cubic Zr (Fm-3m, No. 225) | r²SCAN | resistivity ρ at 300 K: 34.7 μΩ-cm; vs experiment: Zr (P63/mmc): resistivity 42.1 μΩ cm (polycrystal, 293 K, handbook value)